r2SCAN+U gives F$_6$NaSrV in P2$_1$2$_1$2$_1$ (remark: without LO-TO splitting) a top zone-centre optical mode of 568 cm^-1.

DFT-r2SCAN predicts that TlDy3Te2 in Immm has an E$_{form}$ of -1.2 eV atom⁻¹.

Meep, on r2SCAN gives Ti4SiN3 in P63/mmc a wire-grid polarizer extinction ratio at 365 nm of 16.6 dB and an optical transmission through the wire-grid polarizer (WGP) at 365 nm of 62 %.

DFT-r2SCAN gives cubic BN a volume per atom of 6 Å^3/atom. Experiment gives it a volume of 5.91 Å³/atom (diffraction).

r2SCAN+rVV10 predicts that the (112) face of kesterite Cu$_2$MgS$_4$Sn (remark: may be polar) has a surface formation energy of 0.7 J/m2.

DFT-r2SCAN predicts that the (112) surface of cristobalite-type BAsO4 in I-4 has a surface formation energy of 0.8 J/m2.

DFT-r2SCAN gives TbMn4Si2 in Cmmm a D$_{calc}$ of 6.61 g cm⁻³, a formation energy ΔE$_{cp}$ relative to the most competing phases of 21 meV atom⁻¹ and a DOS(E$_F$) of 0.32 per eV per atom.

G₀W₀@r2SCAN gives Ba$_2$Ge$_3$ in Cmcm a G0W0 quasiparticle lifetime of electrons 2 eV above the Fermi level of 4.5 fs, a G₀W₀ IMFP for 2 eV electrons of 2.5 nm, a G₀W₀ IMFP for 5 eV electrons of 0.8 nm, a G0W0 hole lifetime at 2 eV of 4.5 fs and a hole λ$_{inel}$ (2 eV, G₀W₀) of 0.9 nm.

r2SCAN+rVV10 gives Li$_5$O$_{16}$Ti$_8$ in P1 an E$_{form}$ of -3.1 eV atom⁻¹.

DFT-r2SCAN predicts that the (001) face of Ca$_2$PSb$_3$Si$_2$ in C2 (remark: may be polar) has a surface formation energy of 0.6 J/m2.

r2SCAN+rVV10 predicts that the (01-11) face of Ac$_3$Se$_2$Sn in P-3m1 has a surface formation energy of 0.9 J/m2.

r2SCAN+rVV10 predicts that CaMg5Bi4 in P-3m1 has a bulk elastic modulus of 41 GPa.

DFT-r2SCAN predicts that Al$_2$MgO$_4$ spinel in Fd-3m has a calculated band gap E$_g$ of 6.2 eV.

DFT-PBEsol gives S$_2$Sc$_3$Si in Immm a volume per atom of 18 Å^3/atom.

DFT-HSE06 gives Li$_4$O$_5$Sc$_2$ in Cmmm a calculated band gap E$_g$ of 5.1 eV.

HSEsol gives CsLuRb$_2$Te$_3$ in C2/m (remark: without LO-TO splitting) a top zone-centre optical mode of 175 cm^-1.